First-principles data

Task: estimate the PET-OMat-S (machine-learned potential) result for tetragonal HfIr₅Al₄ (P4/mmm).
Answer: V/N 14 Å^3/atom

Task: estimate the SevenNet-0 (machine-learned potential) result for Li3Al2GaO6 (C2/m).
Answer: V/N 9 Å^3/atom

Task: estimate the PET-OMat-S (machine-learned potential) result for Ca2Au3InAl2Ga2 (I212121).
Answer: V/N 21 Å^3/atom

Q: What does SevenNet-l3i5 (machine-learned potential) give for tetragonal Zr₂N₂O (I4/mmm)?
A: The V/N is 18 Å^3/atom.

Q: What does r²SCAN give for ScGeTe (P4/nmm)?
A: The V/N is 22 Å^3/atom.

Q: What does PBEsol give for tetragonal Ba₃LaAg₄ (P4/mmm)?
A: The V/N is 31 Å^3/atom.

Q: What does r²SCAN give for monoclinic MgSe (magnesium selenide) (Cm)?
A: The V/N is 26 Å^3/atom.

Task: estimate the PET-OMat-S (machine-learned potential) result for V5Cr (Cmmm).
Answer: V/N 13 Å^3/atom

Q: What does PBEsol give for Mn3Fe3Co5Si5 (R3m)?
A: The V/N is 11 Å^3/atom.

Q: What does PBEsol give for tetragonal Ti₃Pt₄Bi₄ (I-42m)?
A: The V/N is 22 Å^3/atom.

Q: What does PBEsol give for monoclinic KV₂Br₅Cl (Cm)?
A: The V/N is 30 Å^3/atom.

Task: estimate the PBEsol result for IrPtPd2Ge4 (Pm).
Answer: V/N 16 Å^3/atom

Task: estimate the r²SCAN result for monoclinic ordered LaFeSi₁.₂₅Ge₀.₇₅ (Cm).
Answer: V/N 18 Å^3/atom

Q: What does vdW-DF3-opt1 give for rhombohedral ordered Ba₃Mo₀.₅W₀.₅O₆ (R-3)?
A: The V/N is 18 Å^3/atom.

Task: estimate the PBEsol result for orthorhombic Sc₃Al₂As₃Se₃ (Pmm2).
Answer: V/N 27 Å^3/atom

Q: What does rVV10 give for triclinic As₂OS₂ (P1)?
A: The V/N is 21 Å^3/atom.

Task: estimate the r²SCAN result for Zr2Pt2GaAl (Amm2).
Answer: V/N 17 Å^3/atom

Q: What does GFN1-xTB (tight binding) give for zinc-blende CuCl (F-43m)?
A: The V/N is 21 Å^3/atom.
As measured, CuCl (F-43m) has a volume of 19.90 Å³/atom (diffraction).

Q: What does PBEsol give for Ta4V4Ga3Ge (P2/m)?
A: The V/N is 15 Å^3/atom.

Task: estimate the MACE-MPA-0+D3(BJ) (machine-learned potential) result for tetragonal Rb₂VF₂Br₄ (I4/mmm) (remark: doubtful: it relaxed to a cell whose proportions differ from the given one's by over 8%).
Answer: V/N 30 Å^3/atom

Q: What does r²SCAN give for HfZrTiIn (Pmmm)?
A: The V/N is 21 Å^3/atom.

Task: estimate the PET-OMAD-S (machine-learned potential) result for tetragonal W₂Mo (I4/mmm).
Answer: V/N 16 Å^3/atom

Task: estimate the PBEsol result for MgYCu2 (Fm-3m).
Answer: V/N 18 Å^3/atom

Q: What does rev-vdW-DF2 give for monoclinic Sc₂BiSbTe₆ (Pm)?
A: The V/N is 31 Å^3/atom.

Task: estimate the r²SCAN result for monoclinic B₈As₃P₅ (Cm).
Answer: V/N 12 Å^3/atom

Q: What does PBEsol give for orthorhombic AuAsTe (Pnma)?
A: The V/N is 27 Å^3/atom.

Q: What does PBEsol give for monoclinic La₄PdSeS₂ (P2/m)?
A: The V/N is 26 Å^3/atom.

Task: estimate the MACE-MPA-0 (machine-learned potential) result for orthorhombic Al₆S₂OSe₆ (Imm2).
Answer: V/N 24 Å^3/atom

Q: What does PBEsol give for Zr6Sc2Si (Immm)?
A: The V/N is 21 Å^3/atom.

Task: estimate the PBEsol result for CoPd (P-6m2).
Answer: V/N 13 Å^3/atom

Q: What does MACE-MPA-0 (machine-learned potential) give for orthorhombic lanthanum ytterbium oxide (Pnma)?
A: The V/N is 15 Å^3/atom.
Experiment gives LaYbO3 (Pna21) a volume of 14.65 Å³/atom (diffraction).

Q: What does PBEsol give for orthorhombic Pd₃InSn₂ (Cmcm)?
A: The V/N is 20 Å^3/atom.